{"compound": "Hg₂SiGeSe₂", "space_group": "Pc", "method": "HSE06", "computed VBM–CBM gap [eV]": 0.00}
{"compound": "Zn₂STe", "space_group": "P-4m2", "system": "-1.6% uniaxial strain along [001]", "method": "DD-PBE0", "computed VBM–CBM gap [eV]": 1.81, "experiment": "unstrained ZnS0.5Te0.5 (alloy): band gap 2.36 eV"}
{"compound": "ZnCu₂Cl₄", "space_group": "P-42m", "method": "MS-B86bl", "computed VBM–CBM gap [eV]": 1.50}
{"compound": "AgNb₂C", "space_group": "P6₃/mmc", "method": "GGA-PBEsol", "computed VBM–CBM gap [eV]": 0.00}
{"compound": "Ba₄Se₃Te", "space_group": "Pmmm", "method": "TASK", "computed VBM–CBM gap [eV]": 3.23}
{"compound": "Si₃C", "space_group": "Pmn2₁", "system": "-1% biaxial strain in the (100) plane", "method": "HSE06", "computed VBM–CBM gap [eV]": 0.00}
{"compound": "Cu2ZnSnSe2S2", "space_group": "Fmm2", "system": "1 + 1 superlattice", "method": "HSE06", "computed VBM–CBM gap [eV]": 0.84}
{"compound": "BiCa₂LiO", "space_group": "P4/mmm", "method": "rMS-RPBEl", "computed VBM–CBM gap [eV]": 0.50}
{"compound": "3R-tungsten disulfide", "space_group": "R3m", "system": "+6.75% shear strain between [11-20] and [0001]", "method": "vdW-DF-cx", "computed VBM–CBM gap [eV]": 0.91, "experiment": "unstrained WS2 (3R, R3m): optical gap 2.07 eV"}
{"compound": "SnMgAu₂Sr", "space_group": "I-4m2", "system": "on the lattice of SrAu2ZnSn", "method": "HSE06", "computed VBM–CBM gap [eV]": 0.00}
{"compound": "Ti₂Si₃C₅", "space_group": "I-4m2", "method": "r²SCAN+rVV10", "computed VBM–CBM gap [eV]": 0.50}
{"compound": "SnAgMg", "space_group": "P6₃/mmc", "method": "SOGGA", "computed VBM–CBM gap [eV]": 0.00}
{"compound": "indium monoselenide", "space_group": "C2/m", "system": "-1.5% uniaxial strain along [001]", "method": "HSE06+D3", "computed VBM–CBM gap [eV]": 1.88, "experiment": "unstrained InSe (γ): band gap 1.25 eV (direct, bulk)"}
{"compound": "Zn₅MgTe₆", "space_group": "Pmm2", "method": "GGA-PBEsol", "computed VBM–CBM gap [eV]": 1.34}
{"compound": "wurtz-stannite ZnAg₂SiS₄", "system": "+1% biaxial strain in the (001) plane", "method": "r²SCAN", "computed VBM–CBM gap [eV]": 1.82, "experiment": "unstrained ZnAg2SiS4 (Pc): optical gap 3.28 eV (at an unstated temperature, by diffuse reflectance spectroscopy)"}
{"compound": "AlAuV", "space_group": "P6₃/mmc", "method": "HSE06", "remark": "not the ground state", "computed VBM–CBM gap [eV]": 0.00}